formula, symmetry, system, functional, calculated smallest valence-to-conduction band gap at the same k-point [eV], measured
wurtzite aluminum nitride, "P6_3mc, #186", -0.5% biaxial strain in the (0001) plane, HSE06@PBE, 5.649, "unstrained AlN (wurtzite, P63mc): band gap = 6.2 eV (300 K, direct)"
trigonal HfSnSe4 (hafnium tin selenide), "P3m1, #156", at 1.5 GPa, r²SCAN, 1.368, -
triclinic H2ZnSO5, "P-1, #2", -, HSE06@PBE, 6.552, -
orthorhombic Al3PAsSb, "Imm2, #44", -, B3LYP, 2.332, -
ordered W0.5Mo0.5SSe, -, "atomically thin sheet, +0.75% biaxial strain in its plane", GGA-PBE, 1.422, -
LiC, Immm, "+2.4% biaxial strain in the (001) plane, other dimensions held", HSE06@PBE, 4.722, -
Al2CdSe4, Fd-3m, -, GGA-PBEsol, 1.447, "Al2CdSe4 (I-4): band gap = 3.08 eV (13 K, optical energy gap)"
rhombohedral YInGa2O6 (yttrium indium gallium oxide), "R3, #146", -, SCAN, 3.237, -
tetragonal ordered AlP0.6As0.4, "I-4m2, #119", -, optB88-vdW, 1.825, -
monoclinic ordered Ge1.5Si1.5N4, "Pm, #6", -0.8% biaxial strain in the (001) plane, GGA-PBE, 3.225, -
monoclinic germanium dioxide, "C2/c, #15", -, LDA, 3.233, "GeO2 (rutile, P42/mnm): band gap = 4.68 eV"
monoclinic Sn2ZrGeS4Se4, "C2, #5", -, HSE06@PBE, 2.407, -
thortveitite-type indium germanate, -, -, PBE+D3, 1.987, band gap = 4.43 eV
tetragonal ordered CdSe0.5Te0.5, "P-4m2, #115", -, AM05, 0.492, -
orthorhombic ordered Ge0.5Si0.5O2, "C222_1, #20", -1% uniaxial strain along [001], HSE06@PBE, 6.313, -
Zn3GeSSe2Te, -, atomically thin sheet, GGA-PBE, 1.343, -